Computed values

| crystal | symmetry | system | method | theoretical smallest direct gap [eV] | observed |
|---|---|---|---|---|---|
| β-Ge3N4 | P63/m | started as P63 | DFT-HSE06 | 3.368 | - |
| HfZrSnS₆ | No. 156 | - | HSE06@PBE | 2.633 | - |
| InGaS₂ | No. 164 | - | PBE+D3(BJ) | 0.930 | - |
| antifluorite magnesium germanide | No. 225 | - | DFT-HSE06 | 1.606 | smallest direct gap 1.64 eV |
| Hf3SnO8 | Cmmm | - | PBE0@PBE | 4.555 | - |
| BN (boron nitride) | No. 194 | +1.2% equibiaxial strain in (0001) | GW (G₀W₀@PBEsol) | 5.141 | BN (hexagonal (layered), P63/mmc): smallest direct gap 6.42 eV (film, 300 K, photocurrent excitation spectroscopy) |
| TiSiO4 | I41md | - | GLLB-SC | 3.728 | - |
| NaBaTiBiO₆ | No. 216 | - | DFT-PBEsol | 0.728 | - |
| Rb₂SiF₆ (rubidium hexafluorosilicate) | No. 225 | uniaxial strain ε = +1% along [111] | DFT-PBEsol | 7.278 | - |
| rock-salt barium selenide | No. 225 | - | PBE0 | 3.783 | smallest direct gap 3.66 eV (NaCl type, single crystal, 2 K, direct gap at X point) |
| LiSbOSe | No. 160 | - | DFT-HSE06 | 2.561 | - |
| Zn₃InScO₆ | No. 160 | at the lattice parameters of Zn₃InAlO₆ | mBJ | 3.123 | - |